Simulation summary

According to PET-OMat-S (machine-learned potential), Ce2GaSb4As (I4mm) (-1.2% biaxial strain in the (001) plane) has a volume of 24.7 Å³/atom.
At the r²SCAN level, Zr3VC4 (Pm-3m) ((110) plane strained biaxially by -1%) shows a volume of 12.0 Å³/atom.
At the Stillinger-Weber (force field) level, Zn2STe (R3m) (+0.8% biaxial strain in the (0001) plane) shows a volume of 24.5 Å³/atom.
At the SevenNet-0 (machine-learned potential) level, Co2Br3I (P-6m2) shows a volume of 28.3 Å³/atom.
At the SevenNet-0 (machine-learned potential) level, Li6CoCl8 Suzuki phase ((111) plane strained biaxially by -0.8%) shows a volume of 18.1 Å³/atom. In the lab, unstrained Li6CoCl8 (Fm-3m) shows a volume of 17.99 Å³/atom (diffraction).
At the GGA-PBEsol level, MoNi (R-3m) shows a volume of 13.0 Å³/atom.
At the GGA-PBE level, stannite Cu2ZnSnS4 (ε_[001] = +1.5%, uniaxial) shows a volume of 20.5 Å³/atom. Experiment gives unstrained Cu2ZnSnS4 (I-4) a volume of 20.02 Å³/atom (293 K, diffraction).
According to DFT-LDA, RuCoNiSi6 (P3m1) has a volume of 13.1 Å³/atom.